First-principles data

monoclinic K4Cl2IBr (P2/m, #10), 1 + 1 superlattice by DFT-LDA -> density 2.818 g/cm^3, mean nearest-neighbor separation 3.110 Å, unit cell dimension a 7.760 Å, cell parameter along the b axis 4.480 Å, lattice parameter c 7.800 Å, cell angle beta (conventional cell) 109.4 deg
TiSe2, two-dimensional crystal, two layers, turned 180°, Se over Ti by MS2 -> work function φ 5.42 eV
CuAu-ordered GaAlN2 (P-4m2, #115), 1 + 1 superlattice by DFT (r2SCAN) -> calculated band gap E_g 3.37 eV
orthorhombic Co2Pt2Fe3Mn (Amm2, #38) by DFT (PBEsol) -> total magnetic moment per atom 1.90 μ_B/atom
tetragonal Co2SrAs2 (I4/mmm, #139) by TPSS -> total magnetic moment per atom 0.22 μ_B/atom
rhombohedral GaIn2ScN4 (R-3m, #166) by DFT (PBEsol) -> unit cell dimension a 3.195 Å, lattice parameter c 31.02 Å, density 7.274 g/cm^3, mean nearest-neighbor separation 2.226 Å, average nearest-neighbor distance around In (CN = 6) 2.306 Å
FeCo2 (P-6m2) by DFT (r2SCAN) -> total magnetic moment per atom 2.08 μ_B/atom
tetragonal PrSbTe (P4/nmm, #129) by DFT (PBE) -> total magnetic moment per atom 0.63 μ_B/atom
monoclinic Pd2AsPBr2 (P21, #4) by DFT (r2SCAN) (remark: doubtful: it includes the strain energy of another functional's geometry) -> formation energy from the elements -0.25 eV per atom
orthorhombic VTaC2 (Imm2, #44) by DFT (PBEsol) -> density 10.32 g/cm^3, mean nearest-neighbor separation 2.142 Å, unit cell dimension a 2.945 Å, cell parameter along the b axis 5.523 Å, lattice parameter c 5.061 Å, average nearest-neighbor distance around C (CN = 6) 2.186 Å
CdF2, two-dimensional crystal by PBE+D3(BJ) -> formation energy from the elements -2.04 eV per atom
GaSe, two-dimensional crystal, two layers, parallel, Se over Ga by hybrid DFT (HSE06) -> IP 5.93 eV
rhombohedral ZnCdSSe (R3m, #160) by PBEsol+D3(BJ) -> calculated band gap E_g 0.48 eV [experiment: Cd0.5Zn0.5S0.5Se0.5 (wurtzite, P63mc): band gap = 2.43 eV (film, 300 K, optical transmission)]
tetragonal InTlCu2S4 (I-4, #82) by DFT (PBE) -> mean atomic volume 22.5 Å3/atom
GaInSSe, two-dimensional crystal, two layers, parallel, Se over In by PBE+rVV10L (remark: doubtful) -> electron affinity (EA) 4.97 eV
GaS, two-dimensional crystal by HSE06+D3(BJ) -> electron affinity (EA) 3.50 eV
monoclinic Sn2Ge2SSe2Te (Pm, #6), 2 + 2 superlattice by GLLB-SC -> direction-averaged hole mass m_h (harmonic mean) 0.383 m₀
orthorhombic NiLaC2 (Amm2, #38) by PET-OMat-S (machine-learned potential) -> mean atomic volume 14.0 Å3/atom
Sc2AlGaN4 (P3m1), 2 + 2 superlattice by DFT (PBE) -> calculated band gap E_g 2.45 eV
Ag3Au3Sn2 (P-6m2) by DFT (PBEsol) -> mean atomic volume 18.3 Å3/atom
TiTaMo2 (C2/m) by r2SCAN+SOC (remark: doubtful: it includes the strain energy of another functional's geometry) -> formation energy from the elements -0.08 eV per atom
L10 PdNi (P4/mmm, #123), 1 + 1 superlattice by MACE-MPA-0 (machine-learned potential) -> mean atomic volume 13.2 Å3/atom
trigonal HgCd3S2Te2 (P3m1, #156) by PET-MAD-S 1.6 (machine-learned potential) -> elastic constant C44 7.60 GPa, maximum phonon frequency at Γ (simulation cell) 266.6 cm-1, polycrystalline Poisson's ratio ν (Hill average) 0.388, aggregate compressional wave velocity V_P 3.217 km s⁻¹, polycrystalline shear wave velocity 1.377 km s⁻¹, θ_D from the mean sound velocity 148.9 K
SnS2, two-dimensional crystal by r2SCAN+D3(BJ) -> electron affinity (EA) 5.17 eV
tetragonal Al2GaInSc2N6 (P4mm, #99), 2 + 2 superlattice by DFT (PBEsol) -> mean atomic volume 10.3 Å3/atom
Heusler SnCo2V by LDA (VWN) -> highest spin magnetic moment among all atomic sites 0.902 μ_B
GaSbSe3 (Cc) by DFT (PBE) -> formation energy from the elements -0.37 eV per atom
SnGeO4 (Cmmm), 1 + 1 superlattice by DFT (PBEsol) -> density 6.557 g/cm^3, mean nearest-neighbor separation 1.932 Å, unit cell dimension a 6.456 Å, cell parameter along the b axis 6.560 Å, lattice parameter c 3.054 Å, average nearest-neighbor distance around Sn (CN = 6) 2.045 Å
CuRuRhNiAl4 (Pmm2), 1 + 1 superlattice by DFT (PBEsol) -> density of electronic states g(E) within roughly 0.4 eV on either side of the Fermi level 0.426 states/eV per atom
trigonal GeSiCSn (P3m1, #156) by DFT (PBEsol) -> formation energy from the elements 0.38 eV per atom
monoclinic Ga3InAs2SbP (Pm, #6), 1 + 1 superlattice by DFT (PBEsol) -> average nearest-neighbor distance around Sb (CN = 4) 2.629 Å, average nearest-neighbor distance around P (CN = 4) 2.470 Å
Bi2SeTe2, sheet, two layers, turned 180°, Te over Se by revPBE+D3(BJ) -> calculated band gap E_g 0.62 eV